Calculated properties

Compound & Symmetry & Case & Functional & Remark & Calculated energy gap [eV] & experiment \\
\hline
palmierite-type strontium orthovanadate & - & under uniaxial strain of -0.75% in the [1-100] direction & MS0 & - & 4.14 & unstrained Sr3V2O8 (R-3m): band gap = 3.75 eV (powder, UV-vis diffuse reflectance) \\
gallium bismuth antimonide Ga2BiSb & P-4m2, No. 115 & P-4m2 atomic arrangement with 17% mixed pairs & ωB97X & - & 2.22 & - \\
cesium copper fluoride CsCuF6 & R-3, No. 148 & - & HSE06 & - & 2.89 & - \\
Cd3SeSn2Te4 & Cm, No. 8 & - & PBEsol & - & 0.58 & - \\
Co5Pd2 intermetallic & Immm, No. 71 & ferromagnetic & GAM & - & 0.00 & - \\
NiCu5 intermetallic & P2/m, No. 10 & - & HSE06 & - & 0.00 & - \\
Pb4SSe2Te & P4/mmm, No. 123 & - & SG4 & - & 0.00 & - \\
calcium mercury germanide CaHgGe & P4/nmm, No. 129 & - & HSE06 & - & 0.00 & - \\
wurtzite indium mononitride & P63mc, No. 186 & [11-20]–[1-100] shear strain: +4.5% & r2SCAN+D3(BJ) & - & 0.00 & unstrained InN (P63mc): band gap = 0.7 eV (approximate) \\
ordered Bi2S1.5Te1.5 & Cm, No. 8 & - & HSE03 & - & 0.62 & Bi2S1.5Te1.5 (alloy, R-3m): band gap = 0.2 eV (ARPES at 10-80 K) \\
C6H21BN3P & Cc & - & LDA & - & 4.40 & - \\
B2In2PSb3 & P-4m2, No. 115 & - & HSE06 & doubtful & 0.28 & - \\